At the SevenNet-l3i5 (machine-learned potential) level, Fe4Co3 (R3, #146) shows a GH of 65.10 GPa, a Young's modulus (Voigt–Reuss–Hill average) of 180.2 GPa, a C11 of 390.7 GPa, a C12 of 210.4 GPa, a C13 of 174.6 GPa and a C33 of 436.4 GPa.
At the MACE-MPA-0 (machine-learned potential) level, YScGa2O6 (P21/c) shows a GH of 59.72 GPa, a Young's modulus (Voigt–Reuss–Hill average) of 156.6 GPa, a Poisson's ratio from the Hill-averaged bulk and shear moduli of 0.311, an isotropic aggregate VP of 6.569 km/s, a transverse wave speed cT in a polycrystalline solid of 3.442 km/s and a Debye temperature from elastic wave velocities of 498.4 K.
According to PET-OMAD-S (machine-learned potential), Sr2ScNbO6 (P4/mmm, #123) has a GH of 85.15 GPa, a Young's modulus (Voigt–Reuss–Hill average) of 215.5 GPa, a C11 of 328.5 GPa, a C12 of 75.09 GPa, a C13 of 69.55 GPa and a C33 of 293.4 GPa.
At the MACE-MPA-0 (machine-learned potential) level, Ti2VMn2Zn3 (Amm2, #38) shows a GH of 47.68 GPa and a Young's modulus (Voigt–Reuss–Hill average) of 124.0 GPa.
When Fe (Fm-3m) is measured, the Young's modulus is 120 GPa (austenite (fcc), 1185 K, dynamic technique), the C11 is 154 GPa (fcc, 1428 K), the C12 is 122 GPa (fcc, 1428 K) and the C44 is 77 GPa (γ (fcc), single crystal, 1428 K, adiabatic, approximate). When Fe (Im-3m) is measured, the shear modulus is 81.6 GPa (293 K). When Fe (α, Im-3m) is measured, the Poisson's ratio is 0.28 (293 K). According to PET-OMat-S (machine-learned potential), fcc Fe (remark: not the ground state) has a GH of 99.39 GPa, a Young's modulus (Voigt–Reuss–Hill average) of 227.2 GPa, a C11 of 165.5 GPa, a C12 of 76.19 GPa, a C44 of 168.4 GPa and a Poisson's ratio from the Hill-averaged bulk and shear moduli of 0.143.
Experimentally, NbTiCN (alloy, Fm-3m) has a Young's modulus of 460 GPa (sound velocity). At the MACE-MPA-0 (machine-learned potential) level, NbTiCN (P3m1) shows a GH of 130.5 GPa, a Young's modulus (Voigt–Reuss–Hill average) of 340.6 GPa, a C11 of 496.8 GPa, a C12 of 190.4 GPa, a C13 of 187.1 GPa and a C33 of 495.1 GPa.
At the PET-MAD-S 1.6 (machine-learned potential) level, Al4PAs3 (Pmm2, #25) shows a GH of 41.73 GPa, a Young's modulus (Voigt–Reuss–Hill average) of 104.5 GPa, a Poisson's ratio from the Hill-averaged bulk and shear moduli of 0.252, an estimated Vickers hardness (empirical correlation) of 6.302 GPa, an isotropic aggregate VP of 6.103 km/s and a transverse wave speed cT in a polycrystalline solid of 3.512 km/s.
According to PET-OMAD-S+D3(BJ) (machine-learned potential), InAlBN3 (Cm, #8) has a GH of 94.30 GPa, a Young's modulus (Voigt–Reuss–Hill average) of 246.6 GPa, a Poisson's ratio from the Hill-averaged bulk and shear moduli of 0.308, an isotropic aggregate VP of 7.900 km/s, a transverse wave speed cT in a polycrystalline solid of 4.164 km/s and a Debye temperature from elastic wave velocities of 645.4 K.
At the DFT (LDA) level, Cu2HgSiTe4 (Aem2, #39) shows a GH of 23.60 GPa, a Young's modulus (Voigt–Reuss–Hill average) of 62.51 GPa, a highest Γ-point phonon frequency of the simulation cell of 335.7 1/cm, a ΔE relative to the I-42m configuration of 21.22 meV/atom, a Poisson's ratio from the Hill-averaged bulk and shear moduli of 0.325 and an isotropic aggregate VP of 3.700 km/s.
According to PET-OMat-S (machine-learned potential), Hg6SSe5 (P3m1, #156) has a GH of 14.86 GPa, a Young's modulus (Voigt–Reuss–Hill average) of 39.82 GPa, a C11 of 62.28 GPa, a C12 of 34.24 GPa, a C13 of 27.55 GPa and a C33 of 70.33 GPa.
At the PET-OMAD-S (machine-learned potential) level, Ga3PAs2 (P3m1, #156) shows a GH of 38.69 GPa, a Young's modulus (Voigt–Reuss–Hill average) of 97.64 GPa, a C11 of 128.6 GPa, a C12 of 42.72 GPa, a C13 of 33.93 GPa and a C33 of 136.7 GPa.
At the MACE-MPA-0 (machine-learned potential) level, NbSi3C2Ge2 (P3m1, #156) shows a GH of 39.91 GPa, a Young's modulus (Voigt–Reuss–Hill average) of 108.6 GPa, a C11 of 205.1 GPa, a C12 of 101.1 GPa, a C13 of 83.00 GPa and a C33 of 224.6 GPa.
According to PET-MAD-S 1.6 (machine-learned potential), ScRuB (P-62m, #189) has a GH of 96.24 GPa, a Young's modulus (Voigt–Reuss–Hill average) of 245.0 GPa, a C11 of 285.4 GPa, a C12 of 149.8 GPa, a C13 of 93.36 GPa and a C33 of 376.9 GPa.
At the MACE-MPA-0 (machine-learned potential) level, ZrTaC2 (P4/mmm, #123) shows a GH of 218.6 GPa, a Young's modulus (Voigt–Reuss–Hill average) of 536.7 GPa, a C11 of 613.1 GPa, a C12 of 219.6 GPa, a C13 of 160.4 GPa and a C33 of 650.7 GPa.
According to SevenNet-0 (machine-learned potential), In4GaAs2P3 (I-4m2) has a GH of 26.45 GPa, a Young's modulus (Voigt–Reuss–Hill average) of 68.39 GPa, a C11 of 93.44 GPa, a C12 of 31.56 GPa, a C13 of 39.86 GPa and a C33 of 85.86 GPa.
As measured, AgGaSe2 (I-42d) has a C11 of 80.1 GPa (inelastic neutron scattering), a C12 of 51.6 GPa (inelastic neutron scattering) and a C13 of 52.6 GPa (inelastic neutron scattering). According to PBE+D3, chalcopyrite AgGaSe2 has a GH of 16.32 GPa, a Young's modulus (Voigt–Reuss–Hill average) of 44.69 GPa, a C11 of 75.31 GPa, a C12 of 49.45 GPa and a C13 of 50.28 GPa.